Simulation summary

According to r2SCAN+rVV10, AgPSe4Zn (I-4) has a shear modulus of 15 GPa and an elastic modulus of 38 GPa. According to HSE06, K2S4Si (C2) has a theoretical minimum direct band gap of 3.97 eV. According to HSE06+D3, ZnAlNOF6 (Ima2) has a formation energy of -2.36 eV per atom. According to r²SCAN, La2Po3Y (P-3m1) has a shear modulus of 18 GPa and an elastic modulus of 49 GPa. As measured, MnPd3 (I4/mmm) has a volume of 14.83 Å³/atom (diffraction). At the r²SCAN level, MnPd3 (P63/mmc) shows a volume per atom of 15.0 A^3/atom. According to PBEsol, FeGa4Rh3 (Im-3m) has a shear modulus of 90 GPa and an elastic modulus of 235 GPa. At the HSE06 level, F2Hg (P4_2/mnm) shows a theoretical band gap Eg of 2.87 eV. According to HSE06, InLi2N2O2P (Pmn2_1) has a theoretical minimum direct band gap of 3.76 eV, a density ρ of 4.14 g cm⁻³ and a signed distance to the hull of all other phases (positive above) of 162 meV/atom. According to DD-RSH-CAM with spin-orbit coupling, O14Si4SrTa2 (Pc) has a theoretical band gap Eg of 8.00 eV. According to r2SCAN+rVV10, BiLi2S2SbSe2 (R-3m) has a density ρ of 5.34 g cm⁻³, a signed distance to the hull of all other phases (positive above) of 24 meV/atom and an atomization energy per atom of 3.29 eV per atom. According to PBEsol, H3LiPd (Pm-3m) has a volume per atom of 8.3 A^3/atom. At the r²SCAN level, PdZn5 (P-62m) shows a volume per atom of 13.9 A^3/atom. According to Meep, on r2SCAN with the gap of HSE06, 3R-CuO2Rh has a wire-grid extinction ratio (ER) at λ = 248 nm of 46.5 dB and a 248 nm transmittance as a wire-grid polarizer of 39 %. Experimentally, InS (Pnnm) has a density of 5.18 g/cm³. At the r2SCAN+rVV10 level, InS (P63/mmc) shows a density ρ of 4.64 g cm⁻³, a signed distance to the hull of all other phases (positive above) of 15 meV/atom and an atomization energy per atom of 3.55 eV per atom. According to PBEsol, La2ZnSb4 (P-4m2) has a formation energy of -0.82 eV per atom. At the r²SCAN level, the (1 1 0) face of O4Pb2Ti (P4_2/mbc) shows an ionisation energy of 4.61 eV. According to r²SCAN, ZnAl2SnN4 (I-4) has a magnetic moment of 0.00 Bohr magnetons per atom. According to r2SCAN+rVV10, Dy4S7Sc (C2/m) has a formation energy of -2.40 eV per atom. At the r²SCAN level, SSe8 (C2) shows a theoretical minimum direct band gap of 1.45 eV. According to phonons alone in r2SCAN, at 300 K, Sc3MgB8 (P6/mmm) (spin-orbit: if heavy) has an electron-phonon resistivity ρe-ph at T = 300 K of 11.32 μΩ-cm and a r2SCAN electron mean free path at 300 K, including any spin-orbit correction of 14.4 nm. According to r2SCAN+rVV10, Hg2O16SeSm2W3 (P1) has a volume per atom of 15.6 A^3/atom. At the r2SCAN+U level, O6Pt2Ti (Pbcn) shows a volume per atom of 10.6 A^3/atom. According to r²SCAN, Pt2ThS4 (I41/a) has a theoretical band gap Eg of 1.25 eV. According to r2SCAN+rVV10, for the best-conducting or the mean polarisation, AsTa2 (P4/nmm) (remark: above a zero of ε1 at 1.27 eV that is too damped to count) has a lowest plasmon resonance energy (max-conductivity or avg. polarization) of 21.54 eV. According to r²SCAN, Al2NiRu (P4/mmm) has a density ρ of 7.10 g cm⁻³, a signed distance to the hull of all other phases (positive above) of -23 meV/atom, an atomization energy per atom of 5.31 eV per atom and a total density of states (TDOS) at EF of 0.19 per eV per atom. According to r²SCAN, the (0 0 1) face of Ga3Mg3N5 (P2/m) has an ionisation energy of 3.71 eV. According to r²SCAN, AsGe5HgSbSi2 (P3m1) has a density ρ of 5.36 g cm⁻³, a signed distance to the hull of all other phases (positive above) of 63 meV/atom and an atomization energy per atom of 3.42 eV per atom. At the r²SCAN level, Be2NO3P (P2_1/m) (temperature: 300) shows a c-axis κ_lat at 300 K from first-principles Boltzmann transport (r²SCAN) of 27.24 W m-1 K-1. When TeO2 (P41212) is measured, the formation enthalpy is -322.7 kJ/mol, or -1.115 eV per atom. At the HSE06 level, TeO2 (P41212) shows a formation energy of -0.95 eV per atom. Experiment gives NaO3V (β, metamunirite, Pnma) a density of 2.92 g/cm³ (calculated from unit cell, X-ray). At the r2SCAN+rVV10 level, NaO3V (R-3) shows a density ρ of 3.63 g cm⁻³, a signed distance to the hull of all other phases (positive above) of 29 meV/atom and an atomization energy per atom of 5.41 eV per atom. According to r2SCAN's bands fitted to HSE06's (with spin-orbit coupling), Bi2Sn2Sr7 (R-3m) (temperature: 900, bands: hse06, doping: 19) has a band gap (+) or band overlap (−) of the band structure used, in HSE06 with SOC of 1.04 eV. At the PBEsol level, Ba3Bi4O12 (Im-3m) (wavelength: 633, thickness: 10) shows an a* of -1, a CIELAB yellow-blue coordinate b* of -8, a C* of 8, a flat-surface solar absorptance of 67 %, a visible light transmittance of a film 10 nm thick of 79 % and a width of the hyperbolic energy window of 0.00 eV.